[HSE06] MnO2 (I4/m): average volume per atom = 11 A^3/atom; vs measured: volume 11.43 Å³/atom (diffraction)
[r2SCAN] EuIr2Si2 (I4/mmm): density = 11.51 g/cm³, formation energy with respect to competing phases = -131 meV per atom, cohesive energy = 6.21 eV per atom, N(EF) = 0.51 per eV per atom
[r2SCAN] Cs2V3O8 (P4bm, #100): bulk elastic modulus = 43 GPa
[r²SCAN+rVV10] chalcopyrite LiInTe2: density = 4.79 g/cm³, formation energy with respect to competing phases = -31 meV per atom, cohesive energy = 3.07 eV per atom; vs measured: density 4.87 g/cm³ (tetragonal)
[r2SCAN] Rh2NiSn (Fm-3m): formation enthalpy = -0.3 eV per atom
[r2SCAN] GeV4Te4S4 (F-43m): average volume per atom = 24 A^3/atom
[r2SCAN] YIrAl (Pnma, #62): formation enthalpy = -1.0 eV per atom
[r2SCAN] YRh4In3 (R-3m, #166): total magnetic moment per atom = 0.0 μB per atom
[r²SCAN+U] BaFeTeO6 (P312, #149): average volume per atom = 15 A^3/atom
[the RPA on the volume (on r²SCAN's orbitals)] AgCd2InSe4 (I-42m, #121): RPA equilibrium volume = 28.02 A^3/atom
[r2SCAN] pyrochlore Y2Hf2O7: optical permittivity ε_opt = 4.20, lowest zone-center optical phonon frequency = 48 1/cm, maximum phonon frequency ω_max at Γ (with NAC) = 800 1/cm
[r2SCAN] V4Zn5 (I4/mmm, #139), (3 0 1) surface: electron work function = 4.6 eV
[diffusion Monte Carlo on cohesion (with LDA's fixed nodes)] PbO (P4/nmm, #129): cohesive energy E_coh from diffusion quantum Monte Carlo = 4.17 eV per atom; vs measured: cohesive energy 3.4214 eV per atom (red, 0 K)
[r2SCAN] MgPt2Si2 (C2/m), (001) surface: electron work function = 3.2 eV
[r²SCAN+rVV10] ordered Cs0.5K0.5OH (I4/mcm, #140): average volume per atom = 16 A^3/atom
[r²SCAN+U] Cu2NiO3 (Pmmn, #59): average volume per atom = 10 A^3/atom